Calculated properties

We ran PBE+D3 on rocksalt CsCl and found that its mean atomic volume is 44.7 Å^3/atom. In the lab, CsCl (Fm-3m) shows a volume of 43.24 Å³/atom (diffraction).
When NiAuIn2 (P2/m) (-0.75% biaxial strain in the (100) plane) is calculated with GGA-PBE, the mean atomic volume is 20.3 Å^3/atom.
When PdSi (P2₁3, #198) is calculated with MACE-MPA-0 (machine-learned potential), the mean atomic volume is 14.2 Å^3/atom. As measured, PdSi (Pnma) has a volume of 14.65 Å³/atom (diffraction).
When NiAsS (Immm) is calculated with vdW-DF-C09, the mean atomic volume is 16.2 Å^3/atom. When NiAsS (P213) is measured, the volume is 15.34 Å³/atom (diffraction).
When TaWMoC₃ (R3, #146) is calculated with GGA-PBEsol, the mean atomic volume is 10.6 Å^3/atom.
When Cd₄SSe₂Te (Pm, #6) ((001) in-plane biaxial strain of +2%) is calculated with Stillinger-Weber (force field), the mean atomic volume is 29.1 Å^3/atom.
We ran optB88-vdW on In₂SeS (R3m, #160) (pressure: 6 GPa) and found that its mean atomic volume is 25.5 Å^3/atom.
We ran PET-OMAD-S (machine-learned potential) on Te (Pm-3m, #221) and found that its mean atomic volume is 31.1 Å^3/atom. In the lab, Te (P3121) shows a volume of 33.94 Å³/atom (diffraction).
We ran GGA-PBE on GeSb₂Se₂Te₂ (Imm2, #44) (pressure: 2 GPa) and found that its mean atomic volume is 29.5 Å^3/atom.
When domeykite (Cu₃As) (-1.5% [001] uniaxial strain) is calculated with DFT-LDA, the mean atomic volume is 13.0 Å^3/atom. In the lab, unstrained Cu3As (I-43d) shows a volume of 13.91 Å³/atom (diffraction).
When BaSrZr₂O₆ (P4/mmm, #123) (+0.8% [100] uniaxial strain) is calculated with rigid-ion Morse (force field), the mean atomic volume is 14.7 Å^3/atom.
We ran GGA-PBE on PbBi2Te4 (I-4m2) and found that its mean atomic volume is 37.2 Å^3/atom.
We ran PET-OMat-S (machine-learned potential) on GeSn₂N₄ (P2₁/m, #11) ((001) in-plane biaxial strain of +2%) and found that its mean atomic volume is 15.9 Å^3/atom.
We ran GGA-PBEsol on ZnCdGa4Se8 (C2) and found that its mean atomic volume is 24.4 Å^3/atom.
When Hg₂PBr (R3m, #160) ((0001) in-plane biaxial strain of +1.5%) is calculated with DFT-LDA, the mean atomic volume is 28.2 Å^3/atom.
We ran GGA-PBE on half-Heusler TiPtGe and found that its mean atomic volume is 17.9 Å^3/atom.